DFT results

ZnSiBiSb (I2_12_12_1, #24); DFT-PBEsol; D_calc 6.156 g/cm3; average nearest-neighbor distance 2.629 Å; length of lattice vector a 6.091 Å; lattice parameter b 6.182 Å; cell parameter along the c axis 12.15 Å; average nearest-neighbor distance at the 4-coordinate Bi site 2.688 Å
K2SnF6 (P-31m, #162); DFT-HSE06; V/N 18.2 Å³/atom
Pb7SnS6Se2 (C2/m, #12), biaxially strained by -1% in the (100) plane; DFT-HSE06; maximum first-shell bond length around selenium 3.060 Å; ε_zz (z normal to the (100) plane) 0.987 %
MnPt7Si2 (I4/mmm), -3% uniaxial strain along [001]; WC; density of states within about 0.2 eV of the Fermi energy 0.420 states/eV per atom; spin polarization near the Fermi level 7.80 %; maximum spin magnetic moment on a single atom 3.909 μ_B
Mn2IrO4 (Imma, #74), Imma ordering, 46% unlike pairs; DFT-HSE06 (remark: not the ground state; doubtful: it includes the strain energy of another functional's geometry); formation energy per atom -1.30 eV atom⁻¹
CdHf2Mo (P4/mmm); DFT-PBEsol; minimum optical phonon frequency ω_min at the Γ point (imaginary modes negative) 85.53 cm-1
TiWMoSe6 (P3m1); PBEsol+SOC; computed band gap E_g 0.00 eV
Y3MnAl3Pb2 (P-62m, #189); DFT-r2SCAN; D_calc 6.627 g/cm3; average nearest-neighbor distance 2.833 Å; length of lattice vector a 7.353 Å; cell parameter along the c axis 4.372 Å; average nearest-neighbor distance at the 9-coordinate Pb site 3.086 Å
BaMgZn2 (R3m, #160); DFT-r2SCAN (remark: doubtful: the k-mesh, or the interpolation on it, may be too coarse); length of lattice vector a 4.501 Å; cell parameter along the c axis 18.78 Å
Hg3Mg5S7Se (P3m1), -2% biaxial strain in the (0001) plane; PBE0@PBE; computed band gap E_g 2.17 eV
W4Ni (I4/m, #87), biaxially strained by -3% in the (001) plane; DFT-PBEsol; density of states within about 0.2 eV of the Fermi energy 0.794 states/eV per atom; energy relative to the unstrained structure 23.88 meV/atom; direction-averaged in-plane stress σ_ip (positive for tension) -7.824 GPa
BaCuTiH6 (F-43m, #216); PET-OMat-S (machine-learned potential); formation energy per atom -0.04 eV atom⁻¹
ordered Hf0.5Zr0.5SiO4 (P-42m, #111); SevenNet-l3i5 (machine-learned potential); formation energy per atom -2.56 eV atom⁻¹
Nb2WSi3C6 (P3m1, #156); DFT-r2SCAN; density of states within about 0.4 eV of the Fermi energy 0.267 states/eV per atom
PF3 (Ama2, #40); PBEsol+D3(BJ); computed direct gap E_g,dir 5.894 eV
InSnCrCl6 (P3, #143); rVV10; V/N 25.3 Å³/atom
NbMn2Ga (Fm-3m, #225), ferromagnetic (110) planes stacked antiferromagnetically; HSE12; computed band gap E_g 0.00 eV
Cs2IrCl4IBr (I4mm); DFT-PBEsol; net spin moment 0.10 μ_B/atom
Li5HCl4 (I4/mmm), +1% uniaxial strain along [110]; AM05; energy relative to the unstrained structure 0.240 meV/atom; axial stress under uniaxial loading (tensile positive) 0.476 GPa
Mn6FeInO2 (Fm-3m, #225); DFT-PBEsol; V/N 12.0 Å³/atom
HfZrI4Cl2 (C2), -1% biaxial strain in the (001) plane; r2SCAN+D3(BJ); spectral reflectance at 589 nm 11.12 %; index of refraction n for 589 nm light 1.998; k at 589 nm 0.065; index of refraction n for 193 nm light 2.119; k at 193 nm 0.933
ScZrN (P-6m2, #187); PET-MAD-S 1.6 (machine-learned potential) (remark: without LO-TO splitting); highest phonon wavenumber at q = 0 (without LO–TO splitting) 541 cm-1
NaCl-type BaO; GLLB-SC; harmonic average of the effective mass of holes over crystal directions 0.962 m0
Ga6P2NSb3 (P3m1, #156); DFT-PBEsol; spectral reflectance at 589 nm 38.76 %; index of refraction n for 589 nm light 4.188; k at 589 nm 0.662; index of refraction n for 193 nm light 1.047; k at 193 nm 2.474
Ruddlesden–Popper Sr3V2O7, at 4.5 GPa; DFT-PBEsol; density of states within about 0.4 eV of the Fermi energy 0.287 states/eV per atom; maximum spin magnetic moment on a single atom 0.002 μ_B
WCo2Ni (P4/mmm, #123); DFT-HSE06; average Fermi velocity 4.545 10⁵ m/s
C12H8AgN5Se3 (C2, #5); HSE06+D3(BJ); computed direct gap E_g,dir 1.329 eV; harmonic average of the effective mass of holes over crystal directions 0.717 m0
Ba2Cu3 (R-3m, #166); DFT-PBEsol; formation energy per atom 0.09 eV atom⁻¹
C49 ZrSi2, +0.75% [100] uniaxial strain; MACE-MPA-0 (machine-learned potential); V/N 16.8 Å³/atom; vs expt.: unstrained ZrSi2 (Cmcm): volume 16.71 Å³/atom (diffraction)
Fe2AlGe (P4/mmm), P4/mmm order with 67% unlike pairs; DFT-r2SCAN; density of states within about 0.4 eV of the Fermi energy 0.782 states/eV per atom; spin polarization near the Fermi level -25.87 %; maximum spin magnetic moment on a single atom 0.152 μ_B
RuFeP4 (P2/m, #10), biaxially strained by -1% in the (001) plane; DFT (LDA) (remark: doubtful: the gap is so narrow that the bands may be inverted); electron effective mass m* 1.16 m0
C6H14Cl4CoAs2 (P2_1/c, #14); rVV10; maximum spin magnetic moment on a single atom 2.415 μ_B